* Ga$_{2}$Ir (No. 123): DFT (PBEsol) ρ$_{calc}$ 10.69 g cm⁻³, mean nearest-neighbor separation 2.561 Å, unit-cell edge length a 4.282 Å, unit-cell parameter c 2.810 Å, ⟨d$_{NN}$⟩ (Ir site, 8-fold coordination) 2.561 Å
* half-Heusler TaFeSb (F-43m): DFT (PBEsol) ρ$_{calc}$ 11.66 g cm⁻³, mean nearest-neighbor separation 2.550 Å, unit-cell edge length a 5.889 Å, ⟨d$_{NN}$⟩ (Ta site, 4-fold coordination) 2.550 Å [observed: a = 5.938 Å (cubic half-Heusler, ceramic, powder XRD)]